{"formula": "FeGe16Si6O48P", "sg": "P1", "xc": "r2SCAN meta-GGA", "cell volume per atom [Å^3/atom]": 13.3}
{"formula": "Ti2NbO6", "sg": "P42/mnm", "xc": "r²SCAN+U", "cell volume per atom [Å^3/atom]": 11.0}
{"formula": "FePd2", "sg": "P-3m1", "case": "(0001) surface, slab: large", "xc": "RPBE", "E_ads(O) from RPBE [eV]": 2.17}
{"formula": "Sn7InZn8Cu16HTe7Se24", "sg": "Cm", "xc": "HSEsol", "magnetic moment per atom [μB per atom]": 0.00}
{"formula": "RhCu7Al6", "sg": "R-3m", "case": "neutral Cu vacancy, Cu-rich", "xc": "r2SCAN meta-GGA", "defect formation enthalpy ΔHf [eV]": 0.21}
{"formula": "Al6Be8Mg3Ge2N16", "sg": "C2/m", "xc": "r2SCAN meta-GGA", "cell volume per atom [Å^3/atom]": 9.1}
{"formula": "Cr22ReO72P", "sg": "Pm", "xc": "r²SCAN+rVV10", "formation enthalpy [eV atom⁻¹]": -1.66}
{"formula": "CdS (cadmium sulphide)", "sg": "C2/m", "xc": "r²SCAN+rVV10", "B0 [GPa]": 48, "measured": "CdS (P63mc): bulk modulus 60.7 GPa"}
{"formula": "Mg2TiO4", "sg": "P4122", "case": "(110) surface", "xc": "DFT (PBEsol)", "surface energy σ [J/m²]": 1.13}
{"formula": "PtLu(110) surface", "sg": "Pm-3m", "case": "slab: large", "xc": "r2SCAN meta-GGA", "r²SCAN adsorption energy of H [eV]": -0.49, "CO adsorption energy (r2SCAN) [eV]": -1.14, "E_ads(H) − E_ads(CO) (r²SCAN) [eV]": 0.65}
{"formula": "Ni3CaB2", "sg": "P6/mmm", "xc": "DFT (PBEsol)", "cell volume per atom [Å^3/atom]": 10.8}
{"formula": "Li2CoRuSb2", "sg": "P-4m2", "xc": "DFT (PBEsol)", "B0 [GPa]": 57}
{"formula": "HfAgCsSe3", "sg": "P2_1/m", "xc": "r²SCAN+rVV10", "density ρ [g/cm^3]": 6.47, "energy above the convex hull of competing phases [meV atom⁻¹]": -17, "cohesive energy (E_coh) [eV atom⁻¹]": 4.39}
{"formula": "SnHfOs2", "sg": "Fm-3m", "xc": "r²SCAN+rVV10", "cell volume per atom [Å^3/atom]": 16.6}
{"formula": "Sc2KOTe2", "sg": "P4/mmm", "xc": "DFT (PBEsol)", "formation enthalpy [eV atom⁻¹]": -1.85}
{"formula": "orthorhombic rhenium dioxide(110) surface", "xc": "r2SCAN meta-GGA", "ionization energy [eV]": 5.56}
{"formula": "LaGaO3 (lanthanum gallate)", "sg": "P4/mbm", "xc": "r2SCAN meta-GGA", "cell volume per atom [Å^3/atom]": 11.8, "measured": "LaGaO3 (Pnma): volume 11.74 Å³/atom (diffraction)"}
{"formula": "Al3Ga6InMg5Te20", "sg": "C2", "xc": "derived from HSE06, and from the study of doping limits (r²SCAN, against HSE06's band edges)", "Fermi energy range ΔEF between the two doping limits [eV]": 0.19}
{"formula": "Ga3Al4SbAs6", "sg": "Imm2", "case": "(172) surface", "xc": "r2SCAN meta-GGA", "surface energy σ [J/m²]": 0.75}
{"formula": "Ti20Li9N30", "sg": "C2/m", "xc": "r2SCAN meta-GGA", "energy above the convex hull of competing phases [meV atom⁻¹]": 38, "total density of states (TDOS) at EF [per eV per atom]": 0.11}
{"formula": "AgTa5", "sg": "C2/m", "xc": "r2SCAN meta-GGA", "formation enthalpy [eV atom⁻¹]": 0.03}
{"formula": "Ti2Al2S7", "sg": "P-3m1", "xc": "vdW-DF3-opt2", "cell volume per atom [Å^3/atom]": 19.2}
{"formula": "YBa26O26N", "sg": "P-3m1", "xc": "r²SCAN0", "theoretical band gap Eg [eV]": 2.71}
{"formula": "Ga2AlN3", "sg": "Cmc21", "xc": "HSE06 hybrid DFT", "theoretical band gap Eg [eV]": 3.94, "measured": "Ga2AlN3 (alloy, P63mc): band gap 4.09 eV (film, photoluminescence peak)"}